Computed values

Within r²SCAN, orthorhombic TiMoB2 (Amm2, No. 38) is found to have a net magnetic moment μ of 0.00 μB/atom.

monoclinic BeSiAsP (Cc, No. 9) was studied in HSE06, where its theoretical bandgap equals 1.69 eV.

orthorhombic KAg2Cl3 (Immm, No. 71) was studied in HSE06, where its theoretical bandgap equals 2.69 eV.

Within r²SCAN, A15 Nb3Ge(211) surface is found to have a work function of 3.80 eV.

Within r²SCAN, zincblende GeSi is found to have a ρ of 3.92 g/cm³ and a signed distance to the hull of all other phases (positive above) of 12 meV per atom.

orthorhombic YNiP2 (Pnma, No. 62) was studied in r²SCAN, where its K_0 equals 109 GPa.

monoclinic Ca2Fe7O11 (C2/m, No. 12) was studied in HSE06, where its V/N equals 10.6 Å³ per atom.

Within r²SCAN, PbCu2Se2S (Cmc21) is found to have a heat of formation of -0.28 eV per atom.

monoclinic Sc2Ti3Si4(11-3) surface (P21/c, No. 14) was studied in r²SCAN, where its work function equals 3.80 eV.

Measurements on LiNiO2 (layered, R-3m) find a density of 4.8 g/cm³ (theoretical (crystallographic) density). monoclinic LiNiO2 (C2/m, No. 12) was studied in r²SCAN, where its ρ equals 4.89 g/cm³, its signed distance to the hull of all other phases (positive above) equals 18 meV per atom, its cohesion energy equals 4.52 eV per atom and its density of states at the Fermi energy equals 0.14 per eV per atom.

Within r2SCAN+U, LiVF5 (C2/c) is found to have a heat of formation of -3.08 eV per atom.

Within r2SCAN+rVV10, calibrated, rhombohedral AgSn4Se8 (R-3m, No. 166) (element: Sn) is found to have a ¹¹⁹Sn isomer shift of 1.76 mm/s.

Within r²SCAN, orthorhombic BaGe6N8 (Imm2, No. 44) is found to have a ρ of 5.48 g/cm³, a signed distance to the hull of all other phases (positive above) of -31 meV per atom and a cohesion energy of 4.60 eV per atom.

Within HSE06, CaAl2Si2-type BaMg2As2 is found to have a heat of formation of -1.09 eV per atom.

tetragonal Cu2BeGeS4 (I-42m, No. 121) was studied in r²SCAN, where its net magnetic moment μ equals 0.00 μB/atom.

stannite Ag2CdGeSe4 was studied in r²SCAN, where its heat of formation equals -0.36 eV per atom.

Within r2SCAN+rVV10, tetragonal CuSbAs2 (I-42d, No. 122) is found to have a net magnetic moment μ of 0.00 μB/atom.

orthorhombic Gd3NSe3 (Pnma, No. 62) was studied in r2SCAN+rVV10, where its largest site-resolved magnetic moment equals 6.88 μB, its magnetization equals 0.00 T and its energetic preference for ferromagnetism over the lowest-lying alternative ordering equals -4 meV per magnetic atom.

tetragonal VOF2 (I4cm, No. 108) was studied in HSE06, where its V/N equals 13.5 Å³ per atom.

cubic La12Ni6Pb (Im-3, No. 204) was studied in r²SCAN, where its elastic shear modulus equals 6 GPa and its E-modulus equals 17 GPa.

Measurements on SrFeO3 (Pm-3m) find an ordered moment of 2.7 μB (cubic perovskite, for Fe, 77 K, stoichiometric, helical order) and a saturation moment per atom of 0.7 μB (in a saturating field, 4 K, pulsed-field magnetization along [111]). Within HSE06, cubic perovskite SrFeO3 (Pm-3m) (remark: the magnetic order is undecided) is found to have a largest site-resolved magnetic moment of 3.52 μB, a magnetization of 0.83 T and an energetic preference for ferromagnetism over the lowest-lying alternative ordering of 8 meV per magnetic atom.

Within AFQMC on cohesion (with the RPA's size correction), CdGaPS (R3m) is found to have an AFQMC cohesive energy of 3.281 eV per atom and a relative correlation contribution to the cohesive energy of 44 %.

As measured, LiVSi2O6 (C2/c) has a volume of 10.33 Å³/atom (diffraction). Within r2SCAN+U+rVV10, LiVSi2O6 pyroxene is found to have a V/N of 10.3 Å³ per atom.

Within HSE06, orthorhombic Mn3Se2S4 (Pbca, No. 61) is found to have a V/N of 20.1 Å³ per atom.

tetragonal Cu2BeGeTe4 (I-4, No. 82) was studied in HSE06+D3, where its theoretical bandgap equals 0.86 eV.

Within r2SCAN+U, triclinic MgV2O2F6 (P1, No. 1) (remark: the magnetic order is undecided) is found to have a largest site-resolved magnetic moment of 0.77 μB, a magnetization of 0.16 T and an energetic preference for ferromagnetism over the lowest-lying alternative ordering of 0.0 meV per magnetic atom.

CoOs3 (P-6m2) was studied in r²SCAN, where its net magnetic moment μ equals 0.41 μB/atom.

When CdS (phase not stated) is measured, the ionisation energy is 6.7 eV (single crystal, (110) face, 1x1 surface). Within r²SCAN, zincblende CdS(110) surface is found to have an ionisation energy of 6.25 eV.

orthorhombic Zr3Ni4Si4 (Immm, No. 71) was studied in r²SCAN, where its theoretical bandgap equals 0.00 eV.

monoclinic NbSbO5 (C2/c, No. 15) was studied in AFQMC on cohesion (with the RPA's size correction), where its AFQMC cohesive energy equals 5.467 eV per atom and its relative correlation contribution to the cohesive energy equals 47 %.

Within r²SCAN, tetragonal Ti3Mn2Hg (P4/mmm, No. 123) is found to have a heat of formation of -0.13 eV per atom.

Within rev-vdW-DF2, Ge2SeS (Pmc21) is found to have a V/N of 22.2 Å³ per atom.